DFT results

r2SCAN predicts that Ca<sub>5</sub>Cd (C2/m) has a Cd-site bond length averaged over the 8 nearest neighbours of 3.355 Å.
CAM-B3LYP gives wurtzite-stannite copper cadmium germanium sulfide (+1% equibiaxial strain in (010), other strain components zero) a computed energy gap of 4.5 eV. Experiment gives unstrained Cu2CdGeS4 (orthorhombic wurtzite-like, Pmn21) a band gap of 2.05 eV (quoted from earlier experiment).
LDA gives B1 magnesium sulphide (remark: doubtful: it includes the strain energy of another functional's geometry) an E − E(P3m1) of -134.4 meV per atom.
PBEsol gives Cs<sub>2</sub>SnCl<sub>5</sub>Br (I4mm) an elastic constant C<sub>33</sub> of 17.11 GPa, an elastic constant C<sub>44</sub> of 7.76 GPa, a Poisson's ratio from the Hill-averaged bulk and shear moduli of 0.265, a polycrystalline longitudinal sound velocity of 2.297 km s⁻¹, a transverse acoustic velocity v<sub>T</sub> in polycrystalline form of 1.298 km s⁻¹ and an elastic Debye temperature θ<sub>D</sub> of 136.2 K.